Calculated properties

Calculations on hexagonal ZrO with AM05 yield a volume of 13 Å³/atom. In experiments on ZrO (Fm-3m), the volume is 12.33 Å³/atom (diffraction).